Cu1 F6 Ir1 in R$\bar{3}$, rhombohedral
functional: r2SCAN+rVV10
density ρ: 6.54 g/cm³
signed distance to the hull of all other phases (positive above): -59 meV/atom
cohesive energy E$_{c}$: 3.85 eV per atom

Ag1 Cd2 Ga1 S2 Se2 in Fmm2, orthorhombic
functional: HSE06
theoretical band gap: 1.80 eV

K3 O8 P2 Tb1 in P2$_{1}$/m, monoclinic
functional: r²SCAN
density ρ: 3.98 g/cm³
signed distance to the hull of all other phases (positive above): -44 meV/atom

TiO(SO4) in Pnma
functional: r²SCAN
ΔH$_{f}$: -2.21 eV per atom
measured: TiO(SO4) (phase not stated): formation enthalpy = -1637 kJ/mol, or -2.4238 eV/atom (298 K)

2H-GaS
functional: HSE06+D3
theoretical minimum direct band gap: 2.76 eV
theoretical band-gap energy (incl. SOC): 2.18 eV
density ρ: 4.05 g/cm³
signed distance to the hull of all other phases (positive above): -86 meV/atom
measured: smallest direct gap = 2.92 eV (modulated reflectance at room temperature), band gap = 2.55 eV (derivative of transmittance and reflectance spectra), density = 3.86 g/cm³ (hexagonal (lamellar))

SrTa2O6 in Pnma
functional: derived from HSE06, and from the study of doping limits (r2SCAN, against HSE06's band edges)
separation of the n-type and p-type Fermi-level pinning energies: 3.72 eV

Al1 In2 P3 in I$\bar{4}$m2, tetragonal, In-site Zn (Zn$_{\mathrm{In}}$)
functional: a hydrogen-like model (on r2SCAN's band mass)
remark: a hydrogen-like estimate
deepest defect level measured from the nearest band edge: 0.05 eV
acceptor level position above E$_{v}$: 0.05 eV

B1 Cd1 Ga1 O4 in I$\bar{4}$, tetragonal, element: Ga
functional: an NMR calculation (GIPAW in r2SCAN-L, calibrated on measured shifts)
mean ⁷¹Ga isotropic chemical shift δ$_{iso}$: 188 ppm